First-principles data

* Hf3 Ir1 Zr2 (space group #166): MS-PBEl volume per atom 20.9 A^3/atom
* F1 H3 K2 Mg1 (space group #71), (001) plane strained biaxially by -1%: r²SCAN longest center-to-vertex distance in the K coordination polyhedron 2.815 Å, lattice strain perpendicular to the (001) planes 0.622 %
* Be1 Bi4 Cd1 Sn2 (space group #82): HISS+SOC computed bandgap energy 0.00 eV
* Co1 Si2 (space group #123): HSE ΔHf -0.23 eV/atom; vs expt.: Co1 Si2 (Fm-3m): formation enthalpy = -24.6 kcal/mol (298 K)
* ilmenite-type MnNiO3 (space group #148): r²SCAN lattice parameter a 4.881 Å, unit-cell parameter c 13.52 Å, calculated density 5.775 g/cm³, mean nearest-neighbor separation 1.894 Å; vs expt.: a = 4.905 Å (ilmenite, 298 K)
* Mg1 Pt2 Sr1 Zr1 (space group #119): HSE minimum optical phonon frequency ω_min at the Γ point (imaginary modes negative) 93.48 cm⁻¹
* cubic Zr3N4: Hartree-Fock volume per atom 11.7 A^3/atom; vs expt.: volume = 10.94 Å³/atom (diffraction)
* α-PbO (space group #129), -0.8% axial strain in the [100] direction: rVV10 volume per atom 20.8 A^3/atom; vs expt.: unstrained PbO (P4/nmm): volume = 19.83 Å³/atom (295 K, diffraction)
* Bi1 Cu1 O4 (space group #65), (001) plane strained biaxially by +1%: PET-OMat-S (machine-learned potential) volume per atom 12.5 A^3/atom
* Mo1 O3 W1 (space group #161): LDA (remark: doubtful: it includes the strain energy of another functional's geometry) ΔHf -2.08 eV/atom
* ordered Mg0.5Hg0.5SiP2 (space group #82): GGA-PBEsol C13 65.72 GPa, C33 102.4 GPa, C44 50.07 GPa, Poisson's ratio (Hill) 0.300, polycrystalline P-wave velocity 5.674 km/s, speed of sound (shear waves, polycrystal) 3.030 km/s
* Mg1 Rh1 Ru1 Si1 (space group #216): GGA-PBEsol ρ(300 K) 3.6 μΩ·cm